DFT results

Hf3TaC4 (Pmmm, no. 47) was studied in LDA, where its density of states within about 0.2 eV of the Fermi level equals 0.201 states/eV per atom. Within HSE06, HfTi5N6 (P4/mmm, no. 123) is found to have a volume of 9.8 Å³ per atom. Within PET-OMAD-S (machine-learned potential), Ti4Pt4In2BiSb (I-4, no. 82) (+3% [110] uniaxial strain) is found to have a volume of 20.0 Å³ per atom. Within PBEsol, calcium metaniobate (C2/m, no. 12) (+1% (001) biaxial strain) is found to have a lowest optical phonon at the zone centre (negative if imaginary) of 129.3 cm⁻¹, a mean electronic relative permittivity of 4.286 and a long-wavelength refractive index (mean over directions) of 2.070. In the lab, unstrained CaNb2O6 (Pbcn) shows a refractive index of 2.19 (along c, immersion in S-Se melts).